## tetragonal Al15Cu4GaLa5 [I4]
DFT (r2SCAN) results
magnetic moment per atom: 0.0 Bohr magnetons per atom

## tetragonal C6CaCo6Y5 [P-4m2]
DFT (r2SCAN) results
volume: 15 A^3/atom

## monoclinic InSbSiSn [Pc]
r²SCAN+rVV10 results
ρ: 5.11 g/cm^3
formation energy with respect to competing phases: 50 meV atom⁻¹
energy of cohesion: 3.48 eV/atom
D(E_F): 0.00 per eV per atom

## monoclinic BiSbSe3 [P21/m]
r²SCAN+rVV10 results
ρ: 6.68 g/cm^3
formation energy with respect to competing phases: 9 meV atom⁻¹
energy of cohesion: 3.04 eV/atom

## tetragonal Al2NTi6 [I4/mmm], (110) facet
DFT (r2SCAN) results
surface energy γ: 1.9 J/m^2

## monoclinic F10NiSc2 [C2/m]
DFT (r2SCAN) results
formation energy: -3.2 eV/atom

## hexagonal beryllium oxide (BeO) [P63/mmc]
DFT (r2SCAN) results
volume: 8 A^3/atom
experiment: BeO (P63mc): volume 6.90 Å³/atom (diffraction)

## orthorhombic AsCa3P [Pnma]
diffusion Monte Carlo on cohesion (with LDA's fixed nodes, against r²SCAN) results
DMC correction to the cohesive energy: -0.25 eV/atom